Crystal, System, Method, V/N [Å³ per atom], observed
coesite (SiO2), +2.25% biaxial strain in the (001) plane, PET-OMat-S (machine-learned potential), 12.3, unstrained SiO2 (C2/c): volume 11.39 Å³/atom (diffraction)